First-principles data

According to r2SCAN+U, F6MnTl (P-1, no. 2) has a NN Mn–F separation of 1.86 Å and a NN Tl–F separation of 2.07 Å. At the r2SCAN level, CuF3 (P6322) shows a ΔH_f of -1.64 eV/atom. According to r2SCAN+rVV10, C3H11IN2 (P21/c, no. 14) has a V_zz at the I nucleus of 4.72 ×10²¹ V/m², an asymmetry parameter of the electric field gradient at I of 0.90, a size of the I NMR quadrupolar coupling C_Q of 78.6 MHz and an I NQR frequency ν_NQR (highest line) of 21.1 MHz. At the r2SCAN level, FePt2Zr (P4/mmm, no. 123) shows a ⟨V_Bader⟩(Zr) of 11.9 Å^3, a ⟨V_Bader⟩(Fe) of 11.9 Å^3 and a ⟨V_Bader⟩(Pt) of 19.4 Å^3. According to r2SCAN, PdSrZn (P-6m2, no. 187) has a ⟨V_Bader⟩(Sr) of 20.0 Å^3, a ⟨V_Bader⟩(Pd) of 30.0 Å^3 and a ⟨V_Bader⟩(Zn) of 22.0 Å^3. According to r2SCAN, K5O6W (C2/m, no. 12) has a NN W–O separation of 1.94 Å and a NN K–O separation of 2.60 Å. At the r2SCAN+rVV10 level, C8H8O2S2 (P-1, no. 2) shows a V_zz at the O nucleus of -17.4 ×10²¹ V/m², an asymmetry parameter of the electric field gradient at O of 0.16, a size of the O NMR quadrupolar coupling C_Q of 10.8 MHz, an O NQR frequency ν_NQR (highest line) of 3.21 MHz, a V_zz at the S nucleus of 17.9 ×10²¹ V/m² and an asymmetry parameter of the electric field gradient at S of 0.91. At the r2SCAN level, Co4GaSc5 (P4/mmm, no. 123) shows an average volume per atom of 16.2 Å3/atom. According to r2SCAN, BHN2Sr2 (Pnma, no. 62) has an average volume per atom of 16.4 Å3/atom. According to r2SCAN, GeLaPd2Pt (I4mm, no. 107) has a number of 5d electrons per platinum atom in filled states of 8.9, a mean energy of the filled platinum 5d states measured from the Fermi level of -3.56 eV, a number of 4s electrons per germanium atom in filled states of 1.4, a mean energy of the filled germanium 4s states measured from the Fermi level of -9.40 eV, a number of 4p electrons per germanium atom in filled states of 2.7 and a mean energy of the filled germanium 4p states measured from the Fermi level of -3.78 eV. At the HSE06 level, Br6Co7O12Te4 (C2/c, no. 15) shows a calculated smallest direct band-gap energy E_g,dir of 3.89 eV and a calculated SOC-corrected band gap of 3.80 eV. At the r2SCAN level, La8Co2Ir (C2/m) shows an absolute local spin moment on Co including SOC of 0.37 μ_B. According to r2SCAN, N8NbTi7 (Fm-3m, no. 225) has an ε_1 at 633 nm of -12 and an ε″(633 nm) of 2.5. According to r2SCAN, Ca6FGe2N (Fm-3m, no. 225) has a modulus of elasticity in shear of 46.6 GPa, a Young modulus of 108 GPa, a ν of 0.16, a crystallographic density D_x of 3.20 g/cc, a K of 53.9 GPa and a universal anisotropy index A^U of 0.01. According to r2SCAN, Au2BaNi3 (P6/mmm, no. 191) has a worst-axis resistivity scaling figure of merit ρ_0 × λ of 21.9 ×10⁻¹⁶ Ω m² and a current spin polarization of 39 %. According to r2SCAN, BaO2PPa (P4mm, no. 99) has a hull distance of 39 meV atom⁻¹, a crystal binding energy relative to isolated atoms of 6.28 eV/atom, a crystallographic density D_x of 6.65 g/cc and a heat of formation with spin-orbit effects included of -2.803 eV/atom. According to r2SCAN, Gd-155 Mossbauer data on GdRhTe (F-43m, no. 216) has a Gd isomer shift relative to the SmPd3 source of 0.43 mm/s and a quadrupolar coupling constant at the Gd nucleus of 0.00 mm/s. According to r2SCAN+U shifted to the HSE06 gap, CrF6NaZn (P-31c, no. 163) has a direct absorption edge (α = 1 μm⁻¹) of 6.09 eV, a calculated offset of the absorption onset above the band gap of 0.08 eV, a direct absorption edge (α = 10 μm⁻¹) of 7.62 eV, a direct-transition absorption coefficient α(589 nm) of 0.00 per μm and a limiting efficiency of a 0.5-micrometre-thick solar cell based on the direct absorption spectrum of 0.0 %. According to r2SCAN+U+rVV10, CoI3K (P63/mmc, no. 194) has a net magnetization of 0.00 μB per atom. According to HSE06, LaO6OsTi (P312, no. 149) has a calculated smallest direct band-gap energy E_g,dir of 2.85 eV. According to r2SCAN+rVV10 shifted to the HSE06 gap, C2Er7I12N (P-1, no. 2) has a refractive index at 589 nm for light polarized at 37° to b of 2.38, a n(589 nm) at 26° from c of 2.41 and a RI at 589 nm (vibration direction 18° from a) of 2.49. According to r2SCAN, Pt3Cu2Au (P-3m1) has a D(E_F) with spin-orbit interaction of 0.45 per eV per atom. According to r2SCAN, KHg2-type Al2Sr has a K_0 of 47 GPa. According to r2SCAN, NdOsO4 (Pna21) has an average volume per atom of 12.9 Å3/atom. In the lab, it shows a volume of 12.82 Å³/atom (diffraction).